DFT results

r2SCAN predicts that Fe2RhAu (I4/mmm, tetragonal) has a permittivity at 633 nm (ε1) of -7.3 and a permittivity at 633 nm (ε2) of 29.

r2SCAN gives Y2Rh4Ga3Al (P-4m2, tetragonal) a resistivity times mean free path along worst axis of 21.5 ×10⁻¹⁶ Ω m².

r2SCAN gives Rb4MoF10 (Cm, monoclinic) a mean Bader charge (Rb) of 0.91 e, a mean Bader charge (Mo) of 3.22 e and a mean Bader charge (F) of -0.69 e.

r2SCAN+rVV10 gives SbF3 (R-3) a nearest neighbours (Sb–F) of 1.96 Å.

r2SCAN gives BaMg5Pd2 (Immm) an absorption of a small sphere in water (400 to 700 nm) of 34 μm²/μm³ and an absorption of a small sphere in water (700 to 1350 nm) of 3.0 μm²/μm³.

r2SCAN predicts that Hf3Cr2Mn7 (R-3m) has a states at Fermi level with spin-orbit coupling of 0.77 per eV per atom and a cohesive energy with spin-orbit coupling of 4.00 eV/atom.

HSE06 predicts that LiInCl2 (Ima2) has a computed band gap of 2.69 eV.

r2SCAN gives BiAuOS (C2/m, monoclinic) an elastic constant (C11) of 114 GPa, an elastic constant (C12) of 14.8 GPa, an elastic constant (C13) of 27.9 GPa, an elastic constant (C22) of 116 GPa, an elastic constant (C23) of 61.3 GPa and an elastic constant (C33) of 107 GPa.

r2SCAN gives Cu4Au11Zn9 (Cmmm, orthorhombic) a states at Fermi level with spin-orbit coupling of 0.26 per eV per atom.

r2SCAN+rVV10 shifted to the HSE06 gap gives ordered Na2Se0.5S0.5 (I41/amd, tetragonal) a refractive index at long wavelengths of 1.87, an electronic permittivity of 3.50, a refractive index at 589 nm of 1.95, a birefringence at long wavelengths of 0.000, a birefringence at 589 nm of 0.000 and a Abbe number of 14.

r2SCAN+rVV10 gives Ba2Eu2BiSbO (I4mm) a site moments (Eu) of 6.68 μB, a site moments (Bi) of -0.06 μB, a site moments (Sb) of -0.06 μB and a site moments (O) of -0.08 μB.

When Na6MnTe4 (P63mc) is measured, the volume is 31.36 Å³/atom (diffraction). r2SCAN+rVV10 predicts that Na6MnTe4 (P63mc, hexagonal) has a volume of 30.0 Å³/atom.

r2SCAN predicts that Rh4Pd5Si4 (I4/m, tetragonal) has a volume of 13.8 Å³/atom.

r2SCAN gives ScPdB4 (Pbam, orthorhombic) a nearest neighbours (B–B) of 1.70 Å, a nearest neighbours (Pd–B) of 2.24 Å and a nearest neighbours (Sc–B) of 2.55 Å.

r2SCAN gives Ca2Ni6P3 (P-62m, hexagonal) a wavelength (dip in reflectance) of 550 nm and a reflectance (dip in reflectance) of 56 %.

r2SCAN gives CaAg5Sn2 (Immm, orthorhombic) a reflectance (450 nm) of 46 %, a reflectance (550 nm) of 62 %, a reflectance (633 nm) of 65 % and a reflectance (650 nm) of 65 %.

r2SCAN+U gives NiCo(TeO3)2 (C2) a field gradient Vzz (Ni) of -0.87 ×10²¹ V/m², a field gradient's asymmetry (Ni) of 0.38, a quadrupole coupling size (Ni) of 3.39 MHz, a highest NQR line (Ni) of 1.74 MHz, a field gradient Vzz (Co) of -4.41 ×10²¹ V/m² and a field gradient's asymmetry (Co) of 0.83.

r2SCAN predicts that Gd2VO4(AsO4) (I-4m2) has a computed band gap of 3.83 eV.

r2SCAN gives V4AuGeC2 (P-6m2, hexagonal) a nearest neighbours (V–C) of 2.00 Å, a nearest neighbours (V–Ge) of 2.62 Å and a nearest neighbours (V–Au) of 2.81 Å.

r2SCAN predicts that LaNiGeSi (Cmcm, orthorhombic) has a states at the Fermi level per eV per atom of its element (La 5d) of 0.49, a states at the Fermi level per eV per atom of its element (La 4f) of 0.081, a states at the Fermi level per eV per atom of its element (Ni 3d) of 0.40, a states at the Fermi level per eV per atom of its element (Ge 4s) of 0.028, a states at the Fermi level per eV per atom of its element (Ge 4p) of 0.24 and a states at the Fermi level per eV per atom of its element (Si 3p) of 0.24.

r2SCAN+rVV10 predicts that K2Sn3I8 (C2/m) has an electrons per atom (filled shells, K 3p) of 6.0, a band centre from the valence band top (filled shells, K 3p) of -13.48 eV, an electrons per atom (filled shells, Sn 5s) of 2.0, a band centre from the valence band top (filled shells, Sn 5s) of -5.26 eV, an electrons per atom (filled shells, Sn 5p) of 1.7 and an electrons per atom (filled shells, I 5p) of 5.4.

r2SCAN predicts that the 121Sb Mössbauer spectrum of Zr2FeNiSb2 (R3m, rhombohedral) has a mean isomer shift against InSb of 2.75 mm/s.

r2SCAN predicts that NaCeVO5 (C2/c) has a distance to the next valence band of 0.38 eV.

r2SCAN predicts that Pd2Pt5Ga (Pbam) has a states at Fermi level with spin-orbit coupling of 0.91 per eV per atom.

r2SCAN+rVV10 predicts that Rb6Au2OBr2 (C2/m) has a mean Bader basin volume (Rb) of 29.3 Å³, a mean Bader basin volume (Au) of 52.2 Å³, a mean Bader basin volume (O) of 22.5 Å³ and a mean Bader basin volume (Br) of 46.0 Å³.

In experiments on C4H3BrClN3 (P21/c), the volume is 13.74 Å³/atom (293 K, diffraction). r2SCAN+rVV10 gives C4H3BrClN3 (P21/c, monoclinic) a volume of 12.9 Å³/atom.

r2SCAN predicts that CaLa3Au4 (I4/mmm, tetragonal) has a mean Bader charge (Ca) of 1.38 e, a mean Bader charge (La) of 1.51 e and a mean Bader charge (Au) of -1.48 e.

r2SCAN predicts that YCo12B6 (R-3m, rhombohedral) has an elastic constant (C11) of 363 GPa, an elastic constant (C12) of 158 GPa, an elastic constant (C13) of 125 GPa, an elastic constant (C33) of 390 GPa, an elastic constant (C44) of 131 GPa and an elastic constant (C14) of -22.7 GPa.

r2SCAN gives CaRu2Ga2C (P4/mmm, tetragonal) a resistivity times mean free path along worst axis of 26.7 ×10⁻¹⁶ Ω m².

r2SCAN gives La3Au2Sn2 (C2/m, monoclinic) a states at Fermi level with spin-orbit coupling of 0.81 per eV per atom.

r2SCAN+rVV10 gives coronene (C24H12) a hole mass (along b) of 1.5 m_e and a hole mass (along a) of 28 m_e.

When BaTiO3 (P4mm) is measured, the band gap is 3.2 eV (undoped). HSE06 predicts that BaTiO3 (P-3m1, trigonal) has a computed band gap of 3.21 eV.